According to RS-DDH+SOC, Hf₃N₂O₃ (space group Cmcm) (using the Ti₃N₂O₃ cell parameters) has a calculated smallest direct gap of 4.928 eV. At the r²SCAN0 level, Hg₂Zn₃S₄Se (space group R3m) (using the Cd₂Zn₃S₄Se cell parameters) shows a calculated smallest direct gap of 2.184 eV. According to SCAN+rVV10, ScMoN3 (space group Ama2) (on the lattice of YMoN3) has a calculated smallest direct gap of 0.904 eV. According to DD-RSH-CAM, SiGe7 (space group P-4m2) (at 4 GPa) has a calculated smallest direct gap of 0.935 eV. According to HSE06+D3(BJ), In3GaTe2Se2 (space group R3m) (+1.5% shear strain between [1-100] and [11-20]) has a calculated smallest direct gap of 0.522 eV, an energy relative to the unstrained cell of 0.514 meV/atom and a shear stress of 0.370 GPa. At the HSE level, ordered Sc₀.₅Al₀.₅N (space group Pmc2₁) (+0.75% uniaxial strain parallel to [010]) shows a calculated smallest direct gap of 3.300 eV. At the r²SCAN0 level, brownmillerite-type C2A shows a calculated smallest direct gap of 6.528 eV. At the evGW0@r²SCAN level, phosphorus(III) iodide (space group P1̄) shows a calculated smallest direct gap of 3.628 eV. At the r²SCAN level, ordered Zn₀.₅Hg₀.₅O (space group C2/c) ((001)-plane biaxial strain: -1.5%) shows a calculated smallest direct gap of 1.238 eV. At the r²SCAN level, Li2CdSnS3Se (space group Cm) shows a calculated smallest direct gap of 2.091 eV. According to GGA-PBEsol, SrPb₅Te₆ (space group C2/m) has a calculated smallest direct gap of 0.993 eV. At the HSE level, Rb₂BaPtO₄ (space group I4̄m2) (using the K₂BaPtO₄ cell parameters) (remark: doubtful) shows a calculated smallest direct gap of 0.663 eV. At the DFT-LDA level, Sr₃Bi₂Se₄Te₂ (space group R3̄m) shows a calculated smallest direct gap of 0.672 eV. At the HSE level, ordered Zn₀.₄Mg₀.₆Te (space group I4̄m2) shows a calculated smallest direct gap of 2.619 eV. According to DD-RSH-CAM, NaLaBi₂O₆ (space group R3) has a calculated smallest direct gap of 2.353 eV. At the DFT-LDA level, AgGaCl4 (space group I-4) (remark: doubtful: it relaxed to a cell whose proportions differ from the given one's by over 8%) shows a calculated smallest direct gap of 2.846 eV. At the HSE level, Mg3Ga3Si2TaO14 (space group P321) shows a calculated smallest direct gap of 5.600 eV. According to DFT-LDA, ordered Mg₀.₇₅Cd₀.₂₅Te (space group P4̄3m) (under an applied pressure of 4 GPa) has a calculated smallest direct gap of 1.911 eV. In experiments on Mg0.75Cd0.25Te (alloy, F-43m), the band gap is 2.8 eV (film). According to evGW@r²SCAN, Ba₂SrMgS₄ (space group P2/m) has a calculated smallest direct gap of 3.931 eV. According to DD-r²SCANH, Cs₂TiTeO₆ (space group Fm3̄m) has a calculated smallest direct gap of 2.264 eV and a median energy of the optical transitions of 7.679 eV. According to r²SCAN, silver(I) selenate (space group Fddd) has a calculated smallest direct gap of 0.973 eV. According to HISS, Mg₂Cd₂Se₂TeS (space group P1) has a calculated smallest direct gap of 2.834 eV. At the mBJ level, hexagonal gallium mononitride ([112̄0]–[11̄00] shear strain: +4.5%) shows a calculated smallest direct gap of 2.990 eV. When unstrained GaN (wurtzite, P63mc) is measured, the band gap is 3.4 eV (optical). At the DD-RSH-CAM level, dialuminum trisulfide (space group C2/m) ((001)-plane biaxial strain: -2%) shows a calculated smallest direct gap of 4.205 eV. Measurements on unstrained Al2S3 (α, P61) find a band gap of 4.1 eV (300 K).